Computed values

Rb2AgRhCl6 (space group Fm-3m, #225) / PET-OMat-S (machine-learned potential) / average volume per atom: 26 Å³/atom
Mn2FeSn (space group F-43m, #216) / PBEsol (remark: doubtful) / average volume per atom: 13 Å³/atom
BaSr2Lu4O9 (space group R32) / HSE06 / average volume per atom: 16 Å³/atom
Pd2NiGe4 (space group R-3m, #166) / PBEsol / average volume per atom: 16 Å³/atom
HfCu2 (space group I4/mmm) / PBEsol / average volume per atom: 15 Å³/atom
CaNi2Ga2 (space group P4/nmm, #129) / WC / average volume per atom: 16 Å³/atom
BaPtGaPbGe (space group Aem2, #39) / optB88-vdW / average volume per atom: 25 Å³/atom
SnGe3SeSTe2 (space group Pm, #6) / PET-OMat-S (machine-learned potential) / average volume per atom: 28 Å³/atom
Sr3PtGa3Ge2 (space group P-62m, #189) / r²SCAN / average volume per atom: 23 Å³/atom
CaMgLa4S6 (space group P2/m) / PET-OMat-S (machine-learned potential) / average volume per atom: 24 Å³/atom
Ta2Co12AlGa (space group I4/mmm, #139) / PBEsol / average volume per atom: 11 Å³/atom
Bi2WO6 (space group C2/m, #12) / PBEsol / average volume per atom: 14 Å³/atom [lab value: volume 14.40 Å³/atom (diffraction)]
TiPd3 (space group I4/mmm, #139) / r2SCAN+rVV10 / average volume per atom: 15 Å³/atom [lab value: TiPd3 (Pm-3m): volume 13.94 Å³/atom (diffraction)]
IrCo5Ni (space group I4mm, #107) / PBEsol / average volume per atom: 11 Å³/atom
CsKIn2F6 (space group R3, #146) / HSE06 / average volume per atom: 20 Å³/atom
Hf2PdNi3Al2 (space group P3m1, #156) / PBEsol / average volume per atom: 15 Å³/atom